Simulation summary

alpha-Ga4GeO8 [C2/m], +1% biaxial strain parallel to (010) by MACE-MPA-0 (machine-learned potential) -> average volume per atom 11 Å^3/atom [lab value: unstrained Ga4GeO8 (C2/m): volume 10.84 Å³/atom (diffraction)]
In2AlN3 [P-3m1] by DFT (PBEsol) -> average volume per atom 11 Å^3/atom
K2TiMoO6 [Amm2] by DFT (PBEsol) -> average volume per atom 12 Å^3/atom
Ti3Ta3C4Si2 [P3m1], -1.6% biaxial strain in the (0001) plane by PET-OMat-S (machine-learned potential) -> average volume per atom 12 Å^3/atom
La2MoN2O2 [P-6m2] by DFT (PBEsol) -> average volume per atom 15 Å^3/atom
ZrSnS4 [P2/m], under 2 GPa pressure by PBE+D3(BJ) -> average volume per atom 21 Å^3/atom
Ga3AlP4 [Pmm2], under uniaxial strain of -2% in the [001] direction by PBE+D3(BJ) -> average volume per atom 20 Å^3/atom
Ag4CuAl5 [P-6m2] by EAM (force field) (remark: doubtful: it relaxed to a cell whose proportions differ from the given one's by over 8%) -> average volume per atom 16 Å^3/atom
B19 WIr by DFT-LDA -> average volume per atom 14 Å^3/atom [lab value: volume 14.78 Å³/atom (diffraction)]
tantala (Ta2O5) [Pmmn], -0.75% biaxial strain parallel to (100) by PET-OMAD-S (machine-learned potential) -> average volume per atom 14 Å^3/atom [lab value: unstrained Ta2O5 (Pmmm): volume 12.73 Å³/atom (diffraction)]
chalcopyrite BeSnAs2, under uniaxial strain of -0.5% in the [110] direction by PET-OMAD-S+D3(BJ) (machine-learned potential) -> average volume per atom 21 Å^3/atom
GaAlO3 [Pm-3m] by MACE-MPA-0 (machine-learned potential) -> average volume per atom 10 Å^3/atom
FeNiSbI [P3m1] by PET-OMat-S (machine-learned potential) (remark: doubtful: it relaxed to a cell whose proportions differ from the given one's by over 8%) -> average volume per atom 20 Å^3/atom
Rb5AgSe3 [P-62m] by PET-OMat-S (machine-learned potential) -> average volume per atom 43 Å^3/atom
TiIrCo2 [P4/mmm] by DFT (r2SCAN) -> average volume per atom 12 Å^3/atom
α-cristobalite germania, +1% biaxial strain parallel to (001) by DFT (PBE) -> average volume per atom 16 Å^3/atom [lab value: unstrained GeO2 (P42/mnm): volume 9.21 Å³/atom (diffraction)]
Ga2TeSe [R3m], -1.5% biaxial strain parallel to (0001) by r²SCAN+D3(BJ) -> average volume per atom 27 Å^3/atom
PtPdGeSi [Pm] by DFT-LDA -> average volume per atom 15 Å^3/atom
Mg2CdZn2Te5 [Imm2] by DFT (PBEsol) -> average volume per atom 31 Å^3/atom
ZrTi3TaN5 [I4mm] by DFT (PBE) -> average volume per atom 10 Å^3/atom
RuFeTe2Se2 [P2/m], +1% biaxial strain parallel to (100) by DFT (PBE) (remark: doubtful) -> average volume per atom 20 Å^3/atom
MoN [P63/mmc], -0.8% uniaxial strain along [0001] by MACE-MPA-0 (machine-learned potential) -> average volume per atom 10 Å^3/atom [lab value: unstrained MoN (P63mc): volume 10.01 Å³/atom (diffraction)]
Sc2SnO5 [Cmcm] by rigid-ion Morse (force field) -> average volume per atom 13 Å^3/atom
Si2CGe [P3m1], +3% biaxial strain parallel to (0001) by GFN1-xTB (tight binding) -> average volume per atom 17 Å^3/atom